Computed values

tetragonal BiPO4 (bismuth orthophosphate) (space group I41/amd, tetragonal) by DFT-r2SCAN -> enthalpy of formation -2.06 eV atom⁻¹ [experiment: BiPO4 (monoclinic, P21/c): formation enthalpy -2.026 eV/atom]
zircon-type neodymium(III) phosphate by DFT-r2SCAN -> enthalpy of formation -3.24 eV atom⁻¹ [experiment: NdPO4 (monazite, P21/c): formation enthalpy -1965 kJ/mol, or -3.394 eV/atom (powder, 298.15 K, high temperature drop solution calorimetry)]
CdMo6S8 (space group R-3) by DFT-r2SCAN -> enthalpy of formation -0.80 eV atom⁻¹
Ba3MgAl8 (space group R-3m) by DFT-r2SCAN -> enthalpy of formation -0.21 eV atom⁻¹
Li2ThTe3 (space group C2/m) by r2SCAN+rVV10 -> enthalpy of formation -1.24 eV atom⁻¹
rock salt titanium(III) nitride by DFT-PBE -> enthalpy of formation -1.71 eV atom⁻¹ [experiment: formation enthalpy -336 kJ/mol (NaCl type, 298 K)]
monoclinic LiSiBO4 (space group Pc, monoclinic) by DFT-r2SCAN -> enthalpy of formation -2.72 eV atom⁻¹
orthorhombic HfAsTe (space group Immm, orthorhombic) by r2SCAN+rVV10 -> enthalpy of formation -0.93 eV atom⁻¹
monoclinic intermetallic MoIrCu (space group P2/m, monoclinic) by DFT-r2SCAN -> enthalpy of formation -0.11 eV atom⁻¹
orthorhombic CaLa2PtGe2 (calcium lanthanum platinum germanide) (space group Cmcm, orthorhombic) by DFT-r2SCAN -> enthalpy of formation -0.99 eV atom⁻¹
wurtzite beryllium selenide by DFT-r2SCAN -> enthalpy of formation -0.93 eV atom⁻¹
orthorhombic Sr4ScAl3O10 (strontium scandium aluminum oxide) (space group Pnc2, orthorhombic) by DFT-r2SCAN -> enthalpy of formation -3.30 eV atom⁻¹